DFT results

Formula  Space group  System  Theory  Remark  Result  experiment
ordered SnS₀.₅Se₀.₅  Pmn2₁  -  r2SCAN+rVV10  -  V/N 25.9 Å³ per atom  -
cadmium lead telluride CdPb₂Te₃  P-3m1  -  rSCAN  -  computed band-gap energy 0.33 eV  -
iron cobalt silicide FeCoSi₄  R-3m  at 5 GPa  optB88-vdW  -  density of states within about 0.2 eV of the Fermi energy 0.585 states/eV per atom  -
zirconium tungsten titanium silicide ZrWTi₂Si₄  Pmm2  -  PBE  -  density of states within about 0.2 eV of the Fermi energy 0.582 states/eV per atom  -
Ti3Zn  Pm-3m  -  PBE  -  V/N 16.2 Å³ per atom  -
Co3 Ge1 Hf3 Si2  P-62m  -  SevenNet-0 (machine-learned potential)  without LO-TO splitting  maximum zone-center phonon frequency (no LO-TO splitting) 325 1/cm  -
AuSb2  Fm-3m  -  r2SCAN+D4  -  density of states within about 0.2 eV of the Fermi energy 0.338 states/eV per atom; Fermi velocity averaged over the Fermi surface 11.26 10⁵ m/s; single-crystal elastic constant C11 86.94 GPa; single-crystal elastic constant C12 79.76 GPa; single-crystal elastic constant C44 -13.74 GPa  -
ZrPtS4  -  sheet, -2% uniaxial strain in its plane, at right angles to a shortest lattice vector  PBEsol  -  in-plane strain perpendicular to the loading direction 0.267 %  -
W3MoSe3Te5  Pm  -  r2SCAN  -  density of states within about 0.4 eV of the Fermi energy 0.222 states/eV per atom  -
Li  Im-3m  -  PBEsol  -  V/N 20.1 Å³ per atom  volume = 21.61 Å³/atom (293 K, diffraction)
MgCdFeF6  C2/c  -  PBE+U  -  enthalpy of formation -2.96 eV per atom  -
Ru2PtAg  P3m1  +1.5% biaxial strain in the (0001) plane  PBE  -  computed band-gap energy 0.00 eV  -
ordered Hg₀.₂₅Zn₀.₇₅S₀.₅Se₀.₅  P3m1  -  Stillinger-Weber (force field)  -  single-crystal elastic constant C44 28.40 GPa; Poisson's ratio ν_H in the Hill approximation 0.321; polycrystalline longitudinal sound velocity 4.460 km s⁻¹; polycrystalline transverse sound velocity 2.289 km s⁻¹; Debye temperature from elastic wave velocities 269.6 K  -
NaAgIn2S4  C2/m  at 3 GPa  PBEsol  -  computed band-gap energy 1.00 eV  -
barium lead vanadium sulfide Ba₃Pb₃V₄S₁₆  C2/m  -  PET-OMat-S (machine-learned potential)  without LO-TO splitting  maximum zone-center phonon frequency (no LO-TO splitting) 513 1/cm  -
intermetallic MnCoPtNi  Pmmm  biaxial ε_∥ = +3%, (001) plane  PBE  -  d_max from Ni to its first coordination shell 2.686 angstrom; strain perpendicular to the (001) plane -2.793 %  -
Pb4SSe3  Pmmm  -  PBE  doubtful: it includes the strain energy of another functional's geometry  enthalpy of formation -0.56 eV per atom  -
SnZrN2  Ima2  -  PBEsol  -  unit-cell parameter a 6.004 angstrom; b-axis length 8.019 angstrom; unit-cell edge length c 5.616 angstrom; ρ 5.845 g/cm^3; nearest-neighbor distance averaged over all atoms 2.092 angstrom  -
scandium niobium oxide ScNbO₄  Cmmm  -  PBEsol  -  B_0 199 GPa  -
Br1 I1 Sn1  -  two-dimensional crystal  PBEsol  doubtful  electron affinity 3.87 eV  -
ordered HfS₀.₅SeTe₀.₅  P3m1  -  optB86b-vdW  -  density of states within about 0.2 eV of the Fermi energy 0.196 states/eV per atom  -
InAlO3  P63/mmc  +0.5% uniaxial strain along [0001]  r2SCAN  -  average ε_∞ 3.641; polarization-averaged long-wavelength refractive index 1.908; optical anisotropy Δn (n_e − n_o) -0.063  -
wurtzite AlN  P63mc  -  PET-OMat-S+D3(BJ) (machine-learned potential)  without LO-TO splitting  maximum zone-center phonon frequency (no LO-TO splitting) 722 1/cm  AlN (F-43m): highest zone-centre phonon = 646 cm⁻¹ (film, infrared spectroscopic ellipsometry)
1T-NbTe₂  P-3m1  -  PBE+D2  -  density of states within about 0.2 eV of the Fermi energy 0.681 states/eV per atom; Fermi velocity averaged over the Fermi surface 4.325 10⁵ m/s  -
Ge1 Si1 Ta1 Ti1  Pmmm  -  r2SCAN  -  unit-cell parameter a 3.599 angstrom; b-axis length 4.647 angstrom; unit-cell edge length c 7.518 angstrom; ρ 8.702 g/cm^3; nearest-neighbor distance averaged over all atoms 2.588 angstrom; smallest first-neighbour distance of tantalum 2.628 angstrom  -
ordered W₀.₅Mo₀.₅O₃  Pmn2₁  biaxial ε_∥ = +1%, (010) plane  rev-vdW-DF2  -  electron effective mass m* 0.89 m_e  -
Hf5ZrN6  C2/m  -1% biaxial strain in the (001) plane  PBEsol  -  unit-cell parameter a 5.458 angstrom; b-axis length 9.458 angstrom; unit-cell edge length c 5.546 angstrom; ρ 13.11 g/cm^3; nearest-neighbor distance averaged over all atoms 2.222 angstrom; smallest first-neighbour distance of zirconium 2.275 angstrom  -
WO3  P4/nmm  +4.5% shear strain between [001] and [110]  PBE  -  strain energy 5.164 meV per atom; shear component of the stress tensor 2.560 GPa  -
strontium gallium tantalum nitride Sr₂GaTaN₄  P4mm  -  PBE  -  computed band-gap energy 0.82 eV  -
Ag1 O4 P1 Rb2  P2₁/m  -  PBEsol  -  smallest first-neighbour distance of phosphorus 1.550 angstrom; d_max from P to its first coordination shell 1.570 angstrom  -
PbZrO3  P4mm  on the lattice of PbTiO3  GLLB-SC  -  computed band-gap energy 4.05 eV  -
scandium aluminum nitride Sc₃AlN  Pm-3m  at the lattice parameters of Sc₃InN  PBEsol  -  density of states within about 0.2 eV of the Fermi energy 0.451 states/eV per atom  -